{"formula": "tetragonal erbium phosphate", "xc": "HSEsol", "heat of formation [eV atom⁻¹]": -3.31, "experiment": "formation enthalpy = -1985 kJ/mol (powder, 298 K, oxide-melt drop solution calorimetry)"}
{"formula": "NaBaP₃O₉", "sg": "P2₁2₁2₁", "xc": "BEEF-vdW", "heat of formation [eV atom⁻¹]": -2.44}
{"formula": "chromium(II) fluoride", "sg": "P2₁/c", "xc": "vdW-DF2", "remark": "in its own antiferromagnetic order", "magnetization M [μB/atom]": 0.00}
{"formula": "TaFe₂", "sg": "P6₃/mmc", "xc": "LAK", "Ta spin moment [μ_B]": 0.35, "Fe spin moment [μ_B]": 2.85}
{"formula": "cubic tantalum nitride", "xc": "DFT-LDA", "mean atomic volume [Å³ per atom]": 10.3, "experiment": "TaN (P6/mmm): volume = 11.28 Å³/atom (diffraction)"}
{"formula": "CeRh₃", "sg": "Pm3̄m", "xc": "PBE+D3", "mean atomic volume [Å³ per atom]": 16.1, "experiment": "volume = 16.28 Å³/atom (diffraction)"}
{"formula": "skutterudite cobalt triantimonide", "case": "using the r²SCAN-relaxed structure", "xc": "r²SCANh", "computed bandgap [eV]": 0.84, "experiment": "band gap = 0.04 eV (skutterudite, single crystal, Shubnikov-de Haas)"}
{"formula": "chalcopyrite lithium indium telluride", "case": "at the r2SCAN+rVV10 geometry", "xc": "LAK", "computed bandgap [eV]": 2.18, "experiment": "band gap = 1.46 eV (chalcopyrite)"}
{"formula": "rhenium trichloride", "sg": "R3̄m", "xc": "HSE06+D3", "mean atomic volume [Å³ per atom]": 24.7, "experiment": "volume = 26.13 Å³/atom (diffraction)"}
{"formula": "KY(TeO₃)₂", "sg": "Pnma", "case": "using the r²SCAN-relaxed structure", "xc": "DD-RSH-CAM with spin-orbit coupling", "computed bandgap [eV]": 5.70}
{"formula": "C15 LaRh₂", "sg": "Fd3̄m", "xc": "r²SCAN+D4", "heat of formation [eV atom⁻¹]": -0.72}
{"formula": "tetragonal zircon bismuth vanadate", "xc": "DFT-LDA", "computed bandgap [eV]": 2.42}
{"formula": "CsCl-type TiCo", "xc": "GGA-PBEsol", "incompressibility [GPa]": 181, "experiment": "bulk modulus = 154 GPa"}
{"formula": "ilmenite nickel titanate", "xc": "PBE+U", "remark": "in its own antiferromagnetic order", "magnetization M [μB/atom]": 0.00, "experiment": "saturation moment per atom = 0.446 μB (in a saturating field, 1.5 K, pulsed-field magnetisation)"}
{"formula": "Na₂Be₄(B₂O₅)(BO₃)₂", "sg": "P1", "xc": "optB86b-vdW", "computed bandgap [eV]": 5.00}
{"formula": "potassium triborate", "sg": "P2₁/c", "xc": "rev-vdW-DF2", "unit-cell parameter a [Å]": 9.276, "cell parameter along the b axis [Å]": 6.672, "lattice constant c [Å]": 21.090, "interaxial angle β [degrees]": 94.61}
{"formula": "Ni3P", "sg": "I-4", "xc": "GGA-PBE", "unit-cell parameter a [Å]": 8.961, "lattice constant c [Å]": 4.384, "experiment": "a = 8.92, c = 4.39 Å (Cr3P type)"}
{"formula": "Rb3Nb2AsSe11", "sg": "Cc", "xc": "r²SCAN", "computed bandgap [eV]": 1.46}
{"formula": "beta-silver iodide", "xc": "r²SCAN+D4", "shear modulus of a randomly oriented polycrystal [GPa]": 4.49, "isotropic modulus of elasticity E [GPa]": 12.8, "orientation-averaged Poisson's ratio": 0.430, "C11 [GPa]": 36.7, "C12 [GPa]": 28.5, "C13 [GPa]": 26.2, "experiment": "shear modulus = 4.39 GPa (wurtzite, 298 K, Hill average of measured single-crystal constants, ultrasonic pulse), Young's modulus = 12 GPa (β), Poisson's ratio = 0.413 (wurtzite, 298 K, Hill average of measured single-crystal constants, ultrasonic pulse), C11 = 29.3 GPa (295 K), C12 = 21.3 GPa (295 K), C13 = 19.6 GPa (β, single crystal, 298 K, constant electric field)"}
{"formula": "Ba₂YGaTe₅", "sg": "Cmc2₁", "case": "at the r2SCAN+rVV10 geometry", "xc": "G₀W₀@PBE", "computed bandgap [eV]": 1.25, "experiment": "band gap = 1.08 eV (powder, diffuse reflectance)"}
{"formula": "antifluorite K2Se", "sg": "Fm-3m", "xc": "MS2", "computed min. direct gap [eV]": 2.68}
{"formula": "rutile manganese(II) fluoride", "sg": "P4₂/mnm", "xc": "r²SCAN, with HSE06's ε∞", "ε_s": 7.6}
{"formula": "CsCl-type thallium chloride", "xc": "r²SCAN-L", "unit-cell parameter a [Å]": 3.848, "experiment": "a = 3.838 Å (CsCl type (B2))"}
{"formula": "diiron arsenide", "sg": "P4/nmm", "xc": "HSE", "heat of formation [eV atom⁻¹]": -0.09}
{"formula": "alpha-dysprosium", "xc": "BEEF-vdW", "remark": "4f moments left out", "Dy spin moment [μ_B]": 0.00, "experiment": "ordered moment = 9.5 μB (for Dy, same in ferromagnetic and helical states, neutron diffraction)"}
{"formula": "chalcopyrite copper indium telluride", "xc": "revPBE", "longitudinal wave velocity v_l [km/s]": 3.37, "transverse sound velocity [km/s]": 1.83, "Debye temperature [K]": 189, "experiment": "longitudinal speed of sound = 3.516 km/s (polycrystal, 295 K, ultrasonic pulse-echo), transverse speed of sound = 1.85 km/s (at room temperature, by ultrasonic pulse-echo, on a polycrystal), Debye temperature = 195 K (calorimetric, specific heat)"}
{"formula": "La₃Si₂", "sg": "P4/mbm", "xc": "B3LYP", "mean atomic volume [Å³ per atom]": 29.4}
{"formula": "B1 lead telluride", "xc": "vdW-DF2", "incompressibility [GPa]": 33, "experiment": "bulk modulus = 45.6 GPa (rock salt, 0 K, ultrasonic wave velocity in single crystal)"}
{"formula": "cerium monosilicide", "sg": "Pnma", "xc": "HSE", "mean atomic volume [Å³ per atom]": 24.7, "experiment": "volume = 24.42 Å³/atom (diffraction)"}
{"formula": "Cr₅Ge₃", "sg": "I4/mcm", "xc": "GGA-PBEsol", "magnetization M [μB/atom]": 0.00}
{"formula": "bromellite (beryllium oxide)", "xc": "BLYP", "computed bandgap [eV]": 7.66, "experiment": "band gap = 10.6 eV"}
{"formula": "rhombohedral chromium tribromide", "xc": "r²SCAN+D4", "remark": "the highest polar mode's", "zone-centre transverse optical phonon frequency [cm^-1]": 304}